Simulation summary

| compound | space group | system | observed | method | remark | result |
|---|---|---|---|---|---|---|
| Sn2HfSSe5 | Cm, #8 | - | - | DFT-LDA | doubtful: the gap is so narrow that the bands may be crossed or inverted | theoretical band gap 0.10 eV |
| Si3GeSn2 | Imm2, #44 | (100) surface plane, 8.3 Å film, hydrogen-capped | - | DFT (PBE) | - | z_max − z_min of the non-H nuclei in the slab 6.361 angstrom; minimum interatomic distance excluding H atoms 2.357 angstrom |
| BiPtSb | R3, #146 | lead-on-antimony substitution (site 2 of 2), 1 in 8 | - | rev-vdW-DF2 | - | electronic DOS in a window of about ±0.4 eV centered on the Fermi energy 0.318 states/eV per atom |
| AlH3 | R-3c | - | optical gap 3.72 eV (powder, UV-vis diffuse reflectance absorption edge) | DFT (PBE) | - | theoretical band gap 2.18 eV |
| In2PSb | P3m1 | (11-20) surface, 4.4 Å film | - | DFT (PBEsol) | - | surface energy σ 0.37 J/m² |
| 4H-metallic silver | - | (0001) surface plane, 7.0 Å film | Ag (Fm-3m): mean surface energy 1.1 J/m² (at the melting point) | DFT (PBE) | - | surface energy σ 0.77 J/m² |
| NiFeB2 | Amm2, #38 | (010) surface plane, 8.4 Å film | - | BLYP | doubtful | workfunction 4.19 eV |
| PbSi2N4 | I-42d | Ga substituting for Pb, 1 in 4 | - | DFT (PBE) | doubtful | total magnetic moment per cell 0.999 Bohr magnetons |